Computed values

Calculations on a sheet of InSeF in C2/m (1 layer) with HSE06+D3 yield an ionization potential of 6.74 eV.
Calculations on the (100) surface of In2PSb in No. 46 (10.9 Å thin film) with HISS+SOC yield an ionization potential of 5.25 eV.
Calculations on the (110) surface of Cs2RbAsF6 in No. 225 (6.6 Å thin film) with r²SCAN+rVV10 yield an ionization potential of 5.25 eV.
Calculations on the (010) surface of Ti3In2Se6 in No. 12 (5.3 Å thin film) with hybrid DFT (HSE06) yield an ionization potential of 5.12 eV.
Calculations on the (110) surface of Pb3SnSe3Te in No. 99 (6.3 Å thin film) with hybrid DFT (HSE06) yield an ionization potential of 4.13 eV.
With DFT (r2SCAN), we obtain for the (001) surface of Ti2GeO6 in No. 15 (10.1 Å thin film) an ionization potential of 7.80 eV.
With DFT (r2SCAN), we obtain for the (100) surface of Pb2SeTe in No. 59 (4.4 Å thin film) an ionization potential of 4.69 eV.
Calculations on the (11-20) surface of CaZnOS in P63mc (9.3 Å film) with hybrid DFT (HSE06) yield an ionization potential of 5.88 eV.
With HISS+SOC, we obtain for the (001) surface of Cs2PdH2 in Pnnm (16.3 Å film) an ionization potential of 3.34 eV.
With DFT-PBEsol, we obtain for the (100) surface of Sr4BiTe2Br in No. 139 (13.2 Å thin film) an ionization potential of 3.70 eV.
Calculations on the (010) surface of SrScAgSeTe2 in No. 63 (14.1 Å thin film) with vdW-DF3-opt2 yield an ionization potential of 3.45 eV.
When CsK2Sb (Fm-3m) is measured, the ionisation energy is 2.1 eV (film). Calculations on the (110) surface of CsK2Sb in Fm-3m (6.0 Å film) with DFT-PBEsol yield an ionization potential of 2.06 eV.
With DFT (r2SCAN), we obtain for the (101) surface of Rb2TeCl2Br4 in No. 87 (12.2 Å thin film) an ionization potential of 6.27 eV.
Calculations on the (100) surface of K2PtH4 in No. 136 (11.1 Å thin film) with MS2 yield an ionization potential of 4.66 eV.
With DFT (LDA), we obtain for the (10-11) surface of Zr2N2Se in No. 194 (12.2 Å thin film) an ionization potential of 5.96 eV.
With DFT-PBEsol, we obtain for a neutral N-on-C antisite in a sheet of CoC4N2H4Cl2 (26-atom cell) (remark: doubtful) an ionization potential of 4.20 eV.
With DFT-PBEsol, we obtain for the (11-20) surface of Ba2Zn2SiSn in No. 187 (4.5 Å thin film) an ionization potential of 3.02 eV.
With N12, we obtain for a film, in (100) orientation, of K2NaScF6 (thickness ≈ 12 Å) an ionization potential of 6.73 eV.
With BEEF-vdW, we obtain for the (100) surface of CsYbI3 in No. 62 (8.6 Å thin film) (remark: 4f levels left out) an ionization potential of 6.33 eV.
Calculations on the (110) surface of HfTiSe4 in No. 74 (5.2 Å thin film) with DFT-PBEsol yield an ionization potential of 5.56 eV.
With DFT (r2SCAN), we obtain for the (100) surface of KCd2F5 in Immm (5.2 Å film) an ionization potential of 7.08 eV.
With DFT (r2SCAN), we obtain for the (100) surface of Ba2NiB2O6 in C2/m (12.3 Å film) an ionization potential of 3.90 eV.
Calculations on the (110) surface of K3BP2 in No. 15 (18.5 Å thin film) with hybrid DFT (HSE06) yield an ionization potential of 3.20 eV.
Calculations on the (010) surface of In2PAs in No. 8 (8.5 Å thin film) with DFT (r2SCAN) yield an ionization potential of 5.30 eV.
With HSEsol, we obtain for a sheet of CaZnAsCl an ionization potential of 5.30 eV.
Calculations on the (110) surface of cotunnite (PbCl2) in Pnma (7.2 Å film) with DFT (r2SCAN) yield an ionization potential of 6.91 eV.
With PBEsol+D3(BJ), we obtain for the (010) surface of HgZn4S4Se in No. 44 (7.8 Å thin film) an ionization potential of 5.53 eV.
With r²SCAN+D3(BJ), we obtain for a two-dimensional crystal of uranyl fluoride in No. 166 (3 monolayers) an ionization potential of 9.14 eV.
With DFT (r2SCAN), we obtain for the (010) surface of barium trisulfide in No. 41 (8.6 Å thin film) an ionization potential of 4.95 eV.
Calculations on a sheet of Hf5Se6Te4 in Cm (1 layer) with r²SCAN+D3(BJ) yield an ionization potential of 5.05 eV.
With r²SCAN+D3(BJ), we obtain for the (100) surface of ScAlO3 perovskite in Pnma (7.8 Å film) an ionization potential of 6.74 eV.
Calculations on the (100) surface of MgCd4S3Te2 in No. 119 (8.6 Å thin film) with TM yield an ionization potential of 5.45 eV.